HSE run on Cs₂F₆NaZn (space group No. 225), under an applied pressure of 8 GPa (remark: doubtful: the average over energy may be far from the value at the Fermi level itself, and can even change the other way) finished: density of states within about 0.2 eV of the Fermi level = 0.807 states/eV per atom
HSE12 run on Cu₂O₃Pb (space group No. 65) finished: density of states within about 0.2 eV of the Fermi level = 0.206 states/eV per atom
r²SCAN+rVV10 run on HgSn₂Te₄Zn (space group No. 12) finished: density of states within about 0.2 eV of the Fermi level = 0.385 states/eV per atom
r²SCAN+rVV10 run on AgCoSn₂ (space group No. 164) finished: density of states within about 0.2 eV of the Fermi level = 0.598 states/eV per atom, mean Fermi velocity = 5.745 10⁵ m/s, Drude plasma energy (mean over directions) = 5.687 eV, Drude plasma energy (in the basal plane) = 6.643 eV, Drude plasma energy (along c) = 2.959 eV, resistivity times mean free path, ρλ (mean over directions) = 10.39 10⁻¹⁶ Ω m²
PBEsol+U run on MnOZr₃ (space group No. 221), uniaxial ε_[110] = -3%, ε⊥ = 0 finished: density of states within about 0.2 eV of the Fermi level = 0.923 states/eV per atom, spin polarisation near the Fermi level = -31.04 %, largest spin moment on one atom = 4.253 μB
HSE run on Ni₂P₂Y (space group No. 164), with the lattice vectors of ScNi₂P₂ finished: density of states within about 0.2 eV of the Fermi level = 0.438 states/eV per atom
OFR2 run on LaPdSi (space group No. 109) finished: density of states within about 0.2 eV of the Fermi level = 0.603 states/eV per atom
PBEsol+SOC run on LiPd₂Pt (space group No. 123) finished: density of states within about 0.2 eV of the Fermi level = 0.827 states/eV per atom, mean Fermi velocity = 3.555 10⁵ m/s
r²SCAN+D3(BJ) run on SiSe2F5 (space group C2/m) finished: density of states within about 0.2 eV of the Fermi level = 0.111 states/eV per atom
LDA run on Hg₂Mn₂STe₃ (space group No. 160) finished: density of states within about 0.2 eV of the Fermi level = 0.315 states/eV per atom, spin polarisation near the Fermi level = -32.55 %, largest spin moment on one atom = 4.213 μB
LDA run on MoNi (space group No. 51), [001]–[100] shear strain: +2.25% finished: density of states within about 0.2 eV of the Fermi level = 0.900 states/eV per atom, mean Fermi velocity = 3.241 10⁵ m/s
HSE run on MgRh₂Zn (space group No. 225), with the lattice vectors of MgRh₂Si finished: density of states within about 0.2 eV of the Fermi level = 0.379 states/eV per atom, mean Fermi velocity = 9.099 10⁵ m/s
HSE run on Mo₈Ta (space group No. 139), under an applied pressure of 4.5 GPa finished: density of states within about 0.2 eV of the Fermi level = 0.391 states/eV per atom
r²SCAN run on TaRuIrRh (space group Pmmm), on the lattice of TaRuIrCo finished: density of states within about 0.2 eV of the Fermi level = 0.642 states/eV per atom, mean Fermi velocity = 5.374 10⁵ m/s, Drude plasma energy (mean over directions) = 6.483 eV, resistivity times mean free path, ρλ (mean over directions) = 7.568 10⁻¹⁶ Ω m²
r²SCAN run on Al₅N₂P₂Sb (space group No. 160) (remark: doubtful) finished: density of states within about 0.2 eV of the Fermi level = 0.186 states/eV per atom
r²SCAN run on AlTi₂Zr₃ (space group No. 123) finished: density of states within about 0.2 eV of the Fermi level = 1.247 states/eV per atom, Drude plasma energy (mean over directions) = 4.170 eV, Drude plasma energy (in the basal plane) = 4.547 eV, Drude plasma energy (along c) = 3.291 eV, resistivity times mean free path, ρλ (mean over directions) = 9.631 10⁻¹⁶ Ω m², resistivity times mean free path, ρλ (in the basal plane) = 7.967 10⁻¹⁶ Ω m²
GGA-PBEsol run on CN₂Ta₃Zr₃ (space group No. 156) finished: density of states within about 0.2 eV of the Fermi level = 0.615 states/eV per atom, elastic constant C11 = 398.9 GPa, elastic constant C12 = 123.4 GPa, elastic constant C13 = 117.1 GPa, elastic constant C33 = 420.6 GPa, elastic constant C44 = 32.97 GPa
revTPSS run on YRu2RhB2 (space group Cmmm) finished: density of states within about 0.2 eV of the Fermi level = 0.534 states/eV per atom
MGGAC run on AlIn₆Zr (space group No. 123), with the lattice vectors of MgZrIn₆ finished: density of states within about 0.2 eV of the Fermi level = 0.355 states/eV per atom
WC run on CdAu2Sn (space group Fm-3m) finished: density of states within about 0.2 eV of the Fermi level = 0.390 states/eV per atom, mean Fermi velocity = 11.13 10⁵ m/s
r²SCAN run on Cu₄InMn (space group No. 216), +3% axial strain in the [110] direction finished: density of states within about 0.2 eV of the Fermi level = 0.322 states/eV per atom, spin polarisation near the Fermi level = 22.13 %, largest spin moment on one atom = 4.302 μB, energy relative to the unstrained cell = 4.957 meV/atom, uniaxial stress, positive in tension = 3.960 GPa [experiment: unstrained Cu4InMn (P63mc): ordered moment 4.5 μB (for Mn, at 22 K, by neutron diffraction)]
r²SCAN+rVV10 run on AlMg₂ (space group No. 194) finished: density of states within about 0.2 eV of the Fermi level = 0.399 states/eV per atom
HSE run on HfN₄NbZr₂ (space group No. 156) finished: density of states within about 0.2 eV of the Fermi level = 0.313 states/eV per atom
HSE run on GeSbTe₃ (space group No. 160), -0.8% axial strain in the [11̄00] direction finished: density of states within about 0.2 eV of the Fermi level = 0.474 states/eV per atom